- CoIr2 in P-3m1, +2% biaxial strain in the (0001) plane: DFT (PBEsol) net magnetization 0.6 μB/atom
- AgCoY2 in P4/mmm, in the unit cell of Ca2CoAg: DFT (PBEsol) net magnetization 0.2 μB/atom
- Pt2FeVO6 in C2/c: r2SCAN meta-GGA net magnetization 0.0 μB/atom
- Co7Ir3 in P3m1: r2SCAN meta-GGA net magnetization 1.4 μB/atom
- Ni2PdCoFe6 in P4mm, +3% [100] uniaxial strain: DFT (PBEsol) net magnetization 1.9 μB/atom
- CdMnSeTe in Cm, -1.5% uniaxial strain along [100]: DFT-LDA net magnetization 0.0 μB/atom
- VTiO4 in I-4m2, initial structure: F222: HSE03 net magnetization 0.2 μB/atom
- MnCsSb in P4/nmm: r2SCAN meta-GGA net magnetization 0.0 μB/atom
- Cr4Bi3YO14 in R-3m: PBE+U net magnetization 0.4 μB/atom
- CrTi6C4Al in P-6m2, +1% biaxial strain parallel to (0001), zero out-of-plane strain: DFT (PBE) net magnetization 0.2 μB/atom
- CoFeMn in I4mm, +1.12% shear, axes [100] and [001]: DFT (PBEsol) (remark: doubtful) net magnetization 0.4 μB/atom
- PdCo in R-3m: DFT (PBEsol) net magnetization 1.1 μB/atom; vs observed: PdCo (alloy, Fm-3m): saturation moment per atom = 1.165 μB (magnetic induction)
- CuTlO2 in R-3m, at 6 GPa: DFT (PBEsol) net magnetization 0.0 μB/atom
- VSnSe4 in P-3m1, +3.6% shear strain between [1-100] and [0001]: PBE+D3(BJ) net magnetization 0.2 μB/atom
- CoS2 in Pa-3: DFT (PBE) net magnetization 0.3 μB/atom; vs observed: saturation moment per atom = 0.27 μB (pyrite, given as unpaired electrons per Co, saturation magnetization)
- Ni3Co3Ru2 in P-4m2: PW91 net magnetization 0.7 μB/atom